Calculated properties

[r2SCAN+D3(BJ)] HfZrCN (Pmn21), (100) surface, 6.4 Å film: DOS near E_F (about ±0.2 eV) = 0.477 states/eV per atom
[PBE+D3(BJ)] monoclinic TaLuS2Se2 (Pm, no. 6): volume = 22.6 Å³/atom
[mBJ] monoclinic Ge2Sb2SeTe4 (Cm, no. 8): calculated bandgap energy = 0.31 eV [expt.: Ge2Sb2SeTe4 (alloy, R-3m): band gap 0.59 eV (film, FTIR reflectance and ellipsometry)]
[r2SCAN] cubic NiNbSi (F-43m, no. 216) (remark: doubtful): DOS near E_F (about ±0.4 eV) = 0.802 states/eV per atom
[r2SCAN] low quartz (SiO2): formation energy from the elements = -3.02 eV atom⁻¹ [expt.: formation enthalpy -910.94 kJ/mol (alpha quartz)]
[PBE] tetragonal TlCsClI(110) (P4mm, no. 99), 3.5 Å thin film: surface energy = 0.09 J/m2
[LDA] rhombohedral AlScO3 (R3c, no. 161): hole conductivity effective mass (directional harmonic mean) = 1.077 m_e, Hill-averaged shear modulus G_H = 108.0 GPa, isotropic Young's modulus in the Voigt–Reuss–Hill (VRH) scheme = 274.8 GPa, c11 = 402.1 GPa, c12 = 189.7 GPa [expt.: AlScO3 (perovskite, Pnma): shear modulus 140 GPa (isotropic aggregate value)]
[r2SCAN+D3(BJ)] trigonal InScSe3 (P3m1, no. 156), 2D slab, 2-layer stack: cleavage energy E_cl = 0.48 J/m2
[PBE] ilmenite-type SnCdO3: volume = 13.6 Å³/atom
[PBEsol] Ni2GaBi (Pmc21), (010) surface, 6.0 Å film: DOS near E_F (about ±0.2 eV) = 0.642 states/eV per atom
[PW91] pyrite-type OsSe2(001), 8.9 Å thin film: E_vac − E_VBM = 4.78 eV
[r2SCAN+D3(BJ)] trigonal ordered GaTe0.5Se0.5 (P-3m1, no. 164) (remark: doubtful: it includes the strain energy of another functional's geometry): formation energy from the elements = -0.52 eV atom⁻¹